First-principles data

| compound | space group | system | method | result | experiment |
|---|---|---|---|---|---|
| SiGe9 | Imm2 | - | PBEsol | lattice constant a 4.010 Å; lattice constant b 20.01 Å; lattice constant c 5.649 Å; density 4.997 g/cm³; mean distance to the nearest neighbour 2.439 Å; shortest distance from Si to its first shell of neighbours 2.409 Å | - |
| AgAuPt₂ | P2/m | biaxially strained by +1.5% in the (001) plane | PBEsol | lattice constant a 4.906 Å; lattice constant b 2.827 Å; lattice constant c 4.894 Å; density 18.05 g/cm³; mean distance to the nearest neighbour 2.823 Å; shortest distance from Au to its first shell of neighbours 2.823 Å | - |
| trizinc diphosphide | Ia3̄ | - | r2SCAN | lattice constant a 11.34 Å; density 4.697 g/cm³; mean distance to the nearest neighbour 2.357 Å | Zn3P2 (tetragonal D5_9 type, P42/nmc): density 4.55 g/cm³ |
| SnFe₃Mn₃Ge | P6̄m2 | under an applied pressure of 5 GPa | PBEsol | lattice constant a 5.183 Å; lattice constant c 4.124 Å; density 9.064 g/cm³; mean distance to the nearest neighbour 2.471 Å; shortest distance from Ge to its first shell of neighbours 2.581 Å; longest distance from Ge to its first shell of neighbours 2.594 Å | - |
| K5Cl3Br2 | R-3m | - | PBEsol | lattice constant a 4.501 Å; lattice constant c 55.25 Å; density 2.373 g/cm³; mean distance to the nearest neighbour 3.165 Å; shortest distance from Br to its first shell of neighbours 3.248 Å; longest distance from Br to its first shell of neighbours 3.248 Å | - |
| CdZn5O6 | Pmm2 | +2.4% biaxial strain in the (001) plane | PBE | lattice constant a 3.400 Å; lattice constant b 10.29 Å; lattice constant c 4.518 Å; density 5.623 g/cm³; mean distance to the nearest neighbour 2.028 Å; shortest distance from Zn to its first shell of neighbours 1.998 Å | - |
| Nb₂Li₁₆N₈O | R3̄ | biaxially strained by -0.8% in the (0001) plane | PBE | lattice constant a 5.927 Å; lattice constant c 25.61 Å; density 2.717 g/cm³; mean distance to the nearest neighbour 2.005 Å; shortest distance from O to its first shell of neighbours 1.988 Å; longest distance from O to its first shell of neighbours 2.026 Å | unstrained Nb2Li16N8O (R-3): a = 5.984 Å (single crystal, single-crystal diffraction) |
| CsCdBr3 | P63/mmc | - | PBEsol | lattice constant a 7.619 Å; lattice constant c 6.705 Å; density 4.779 g/cm³; mean distance to the nearest neighbour 2.977 Å; shortest distance from Cd to its first shell of neighbours 2.769 Å; longest distance from Cd to its first shell of neighbours 2.769 Å | a = 7.681, c = 6.726 Å, density 4.77 g/cm³ (hexagonal) |
| ScInAlN3 | I4mm | - | PBEsol | lattice constant a 3.150 Å; lattice constant c 13.14 Å; density 5.829 g/cm³; mean distance to the nearest neighbour 2.078 Å | - |
| TiZr₆N₇ | R3̄m | biaxially strained by +1.5% in the (0001) plane | LDA | lattice constant a 3.221 Å; lattice constant c 53.57 Å; density 7.173 g/cm³; mean distance to the nearest neighbour 2.248 Å; shortest distance from N to its first shell of neighbours 2.183 Å; longest distance from N to its first shell of neighbours 2.276 Å | - |
| NiPdPt₂Si₄ | Pm | - | PBEsol | lattice constant a 5.442 Å; lattice constant b 3.507 Å; lattice constant c 5.890 Å; density 9.860 g/cm³; mean distance to the nearest neighbour 2.371 Å; β of the conventional cell 90.23 ° | - |
| GeBiSb₃Te₇ | P3m1 | biaxially strained by -1.5% in the (0001) plane | r2SCAN+rVV10 | lattice constant a 4.232 Å; lattice constant c 24.59 Å; density 6.705 g/cm³; mean distance to the nearest neighbour 3.005 Å; shortest distance from Sb to its first shell of neighbours 2.986 Å; longest distance from Sb to its first shell of neighbours 3.172 Å | - |
| OsTcO6 | P4/mmm | +0.5% uniaxial strain along [001] | PBEsol | lattice constant a 5.275 Å; lattice constant c 3.745 Å; density 6.121 g/cm³; mean distance to the nearest neighbour 1.866 Å; shortest distance from Tc to its first shell of neighbours 1.867 Å; longest distance from Tc to its first shell of neighbours 1.872 Å | - |
| SnZnLi₃ | R3m | +2.4% [0001] uniaxial strain | PBE | lattice constant a 4.553 Å; lattice constant c 14.54 Å; density 3.910 g/cm³; mean distance to the nearest neighbour 2.769 Å; shortest distance from Zn to its first shell of neighbours 2.739 Å; longest distance from Zn to its first shell of neighbours 3.323 Å | - |
| ordered GeSe₀.₅Te₀.₅ | Cm | - | r2SCAN | lattice constant a 13.65 Å; lattice constant b 4.060 Å; lattice constant c 11.98 Å; density 5.609 g/cm³; mean distance to the nearest neighbour 2.661 Å; β of the conventional cell 109.7 ° | - |
| LaFe3Sn2 | P6/mmm | -0.8% biaxial strain in the (0001) plane | PBE | lattice constant a 5.601 Å; lattice constant c 4.251 Å; density 7.820 g/cm³; mean distance to the nearest neighbour 2.764 Å; shortest distance from Sn to its first shell of neighbours 2.671 Å; longest distance from Sn to its first shell of neighbours 2.671 Å | - |
| Cd3Ga2O6 | R3m | -3% uniaxial strain along [11-20] | PBEsol | lattice constant a 3.373 Å; lattice constant c 45.50 Å; density 6.555 g/cm³; mean distance to the nearest neighbour 2.048 Å; shortest distance from O to its first shell of neighbours 1.913 Å; longest distance from O to its first shell of neighbours 2.250 Å | - |
| OsNbO₄ | Cmmm | +2% [100] uniaxial strain | r2SCAN | lattice constant a 6.964 Å; lattice constant b 6.909 Å; density 8.466 g/cm³; mean distance to the nearest neighbour 2.015 Å; shortest distance from O to its first shell of neighbours 2.011 Å; longest distance from O to its first shell of neighbours 2.036 Å | - |
| Sn₃TiS₄Se₄ | P3m1 | biaxially strained by +1.5% in the (0001) plane | PBE+D3(BJ) | lattice constant a 3.739 Å; lattice constant c 23.37 Å; density 4.980 g/cm³; mean distance to the nearest neighbour 2.616 Å; shortest distance from Se to its first shell of neighbours 2.632 Å; longest distance from Se to its first shell of neighbours 2.705 Å | - |
| MnCoP | P6̄2m | - | PBEsol | lattice constant a 5.769 Å; lattice constant c 3.388 Å; density 7.390 g/cm³; mean distance to the nearest neighbour 2.245 Å; shortest distance from Co to its first shell of neighbours 2.183 Å; longest distance from Co to its first shell of neighbours 2.245 Å | - |
| CuPt-ordered In2PAs | R3m | +1% biaxial strain in the (0001) plane | PBEsol | lattice constant a 4.264 Å; lattice constant c 20.57 Å; density 5.159 g/cm³; mean distance to the nearest neighbour 2.575 Å; shortest distance from In to its first shell of neighbours 2.547 Å; longest distance from In to its first shell of neighbours 2.630 Å | - |
| CoMo₂S₄ | C2/m | biaxially strained by -1% in the (010) plane | PBE | lattice constant a 12.26 Å; lattice constant b 3.223 Å; lattice constant c 5.861 Å; density 5.983 g/cm³; mean distance to the nearest neighbour 2.320 Å; shortest distance from Co to its first shell of neighbours 2.287 Å | CoMo2S4 (C2/m): a = 13.091, b = 3.277, c = 5.897 Å (diffraction, on the paper's own axes) |
| Cu2Sb-type manganese aluminum germanide | P4/nmm | - | PBEsol | lattice constant a 3.860 Å; lattice constant c 5.830 Å; density 5.908 g/cm³; mean distance to the nearest neighbour 2.512 Å | a = 3.914 Å, density 5.65 g/cm³ (tetragonal) |
| ZrHfSe₂Te₂ | Pm | -1.6% [001] uniaxial strain | PBE+D3(BJ) | lattice constant a 6.378 Å; lattice constant b 3.811 Å; lattice constant c 6.473 Å; density 7.208 g/cm³; mean distance to the nearest neighbour 2.727 Å; shortest distance from Hf to its first shell of neighbours 2.639 Å | - |
| NiTiSi₄ | R3̄m | - | PBEsol | lattice constant a 3.641 Å; lattice constant c 22.64 Å; density 4.195 g/cm³; mean distance to the nearest neighbour 2.353 Å | - |
| Al₂MgCGe | P3m1 | under an applied pressure of 3 GPa | r2SCAN | lattice constant a 3.715 Å; lattice constant c 6.211 Å; density 3.645 g/cm³; mean distance to the nearest neighbour 2.259 Å | - |
| Ba2SbI | P4/mmm | +0.8% biaxial strain in the (001) plane | PBE | lattice constant a 5.114 Å; lattice constant c 7.007 Å; density 4.741 g/cm³; mean distance to the nearest neighbour 3.504 Å; shortest distance from Ba to its first shell of neighbours 3.504 Å; longest distance from Ba to its first shell of neighbours 3.616 Å | - |
| MnP-type platinum monosilicide | - | -1.6% [001] uniaxial strain | PBE | lattice constant a 5.668 Å; lattice constant b 3.661 Å; lattice constant c 5.897 Å; density 12.11 g/cm³; mean distance to the nearest neighbour 2.436 Å; shortest distance from Si to its first shell of neighbours 2.436 Å | PtSi (Pnma): a = 5.577, b = 3.587, c = 5.916 Å (diffraction, on the paper's own axes); unstrained PtSi (Pnma): density 12.4 g/cm³ (300 K) |
| Ge5SiN8 | R-3m | +1% biaxial strain in the (0001) plane | PBEsol | lattice constant a 5.822 Å; lattice constant c 14.06 Å; density 6.076 g/cm³; mean distance to the nearest neighbour 1.918 Å; shortest distance from Ge to its first shell of neighbours 1.872 Å; longest distance from Ge to its first shell of neighbours 1.999 Å | - |
| Pb3ZrTi2O9 | Pmm2 | -1% biaxial strain in the (100) plane | r2SCAN | lattice constant a 4.009 Å; lattice constant b 11.71 Å; lattice constant c 4.278 Å; density 7.874 g/cm³; mean distance to the nearest neighbour 2.022 Å; shortest distance from Pb to its first shell of neighbours 2.477 Å | - |
| InLa₃ | P6₃/mmc | - | PBEsol | lattice constant a 7.155 Å; lattice constant c 5.559 Å; density 7.163 g/cm³; mean distance to the nearest neighbour 3.323 Å; shortest distance from La to its first shell of neighbours 3.307 Å; longest distance from La to its first shell of neighbours 3.848 Å | - |
| AlIr | P3m1 | biaxially strained by -1% in the (0001) plane | PBE | lattice constant a 2.834 Å; lattice constant c 16.59 Å; density 12.62 g/cm³; mean distance to the nearest neighbour 2.564 Å; shortest distance from Ir to its first shell of neighbours 2.530 Å; longest distance from Ir to its first shell of neighbours 2.861 Å | unstrained AlIr (Pm-3m): density 13.709 g/cm³ (X-ray) |